First-principles data

DFT-PBEsol run on Al4CuCoO8 (F-43m) finished: ρ = 4.499 g/cm^3, average nearest-neighbor distance = 1.916 Å, a-axis lattice constant = 8.088 Å, Al-site bond length averaged over the 6 nearest neighbours = 1.917 Å
PET-OMAD-S (machine-learned potential) run on GeSe, isolated sheet finished: minimum optical phonon frequency ω_min at the Γ point (imaginary modes negative) = 32.80 cm^-1
Stillinger-Weber (force field) run on α-GaN, biaxial ε∥ = -3%, (11-20) plane finished: elastic strain energy = 25.38 meV atom⁻¹, mean in-plane stress σ∥ (positive = tensile) = -12.00 GPa
DFT-PBEsol run on ordered Hf0.75Ti0.25Se2, isolated sheet (remark: doubtful: the gap is so narrow that the bands may be crossed or inverted) finished: calculated smallest valence-to-conduction band gap at the same k-point = 0.019 eV
r2SCAN+rVV10 run on SnZnO2 (P2_1/m) finished: reciprocal of the direction-averaged inverse hole effective mass = 1.598 m_e
optB88-vdW run on ordered Na0.5Li0.5Cl0.5Br0.5 (R3m), under 0.5 GPa pressure finished: mean atomic volume = 21.1 Å³ per atom
DFT-PBEsol run on FeSi-type OsSi (P2_13) finished: K0 = 234 GPa
DFT-PBE run on ordered In0.4Ga0.4Al0.2N (C222_1), [010] axis strained uniaxially by +0.5% finished: electron effective mass m* = 0.10 m_e
PET-OMat-S (machine-learned potential) run on ordered Mg0.375Zn0.625S0.875Se0.125 (P3m1), biaxial ε∥ = +1%, (11-20) plane finished: elastic strain energy = 1.413 meV atom⁻¹, mean in-plane stress σ∥ (positive = tensile) = 1.059 GPa
DFT (LDA) run on Ni11Ge2Te4 (P4mm), at 8 GPa finished: DOS within ~0.4 eV of EF = 0.657 states/eV per atom
WC run on eta-Sn4Au (Ccce), biaxial ε∥ = +1.6%, (010) plane finished: DOS within ~0.2 eV of EF = 0.452 states/eV per atom
PBE+D2 run on Heusler Pd2MnSb finished: DOS within ~0.2 eV of EF = 0.421 states/eV per atom, mean Fermi speed = 5.450 10⁵ m/s, spin polarization ratio near the Fermi energy = -14.71 %, max. atomic spin moment ms = 3.958 μB; vs lab value: ordered moment 4.4 μB (for Mn, magnetic and neutron diffraction study)
DFT-PBEsol run on ordered In0.5Ga0.5As0.875Sb0.125 (Amm2), [100] axis strained uniaxially by -2.4% finished: a-axis lattice constant = 4.096 Å, lattice parameter b = 8.385 Å, cell length c = 24.05 Å, ρ = 5.566 g/cm^3, average nearest-neighbor distance = 2.516 Å, min. Ga–1NN distance = 2.469 Å
DFT-r2SCAN run on In2Au4Rb (I4/mcm), [001] axis strained uniaxially by -0.8% finished: average lateral strain = 0.435 %
DFT-PBEsol run on ScAlO3 (I4/mcm) finished: minimum optical phonon frequency ω_min at the Γ point (imaginary modes negative) = -284.3 cm^-1
PBE+D3(BJ) run on ReW3Se8 (P-6m2), [11-20] axis strained uniaxially by +1.6% finished: cell length c = 25.38 Å, ρ = 9.519 g/cm^3, average nearest-neighbor distance = 2.527 Å, min. Se–1NN distance = 2.516 Å, first-shell Se bond distance (max.) = 2.542 Å, average lateral strain = -0.300 %
BLYP run on VHfO4 (Pmmn), under 8 GPa pressure finished: magnetization M = 0.17 μB per atom
DFT-PBEsol run on MnSiN2 (Cm), [001] axis strained uniaxially by -4.5% finished: calculated energy band gap = 0.00 eV; vs lab value: unstrained MnSiN2 (Pna21): band gap 3.5 eV (powder, diffuse reflectance)
DFT-r2SCAN run on α-cristobalite-like CO2 (P4_12_12), biaxial ε∥ = -2.4%, (001) plane finished: reciprocal of the direction-averaged inverse hole effective mass = 1.400 m_e, elastic strain energy = 11.39 meV atom⁻¹, mean in-plane stress σ∥ (positive = tensile) = -9.293 GPa
rSCAN run on ScLiF4 (R-3m) (remark: doubtful) finished: reciprocal of the direction-averaged inverse hole effective mass = 2.550 m_e
revPBE+D3 run on BiF3 (P63/mmc) finished: formation energy from the elements = -2.53 eV atom⁻¹; vs lab value: BiF3 (phase not stated): formation enthalpy -217.6 kcal/mol (298 K)
DFT-r2SCAN run on α-Zr (P6_3/mmc), biaxial ε∥ = -2.4%, (0001) plane (remark: doubtful) finished: elastic strain energy = 15.09 meV atom⁻¹
SevenNet-l3i5 (machine-learned potential) run on Ga4AsP3 (Amm2) finished: formation energy from the elements = -0.40 eV atom⁻¹
DFT-PBE run on AlSn (C2/m) finished: formation energy from the elements = 0.15 eV atom⁻¹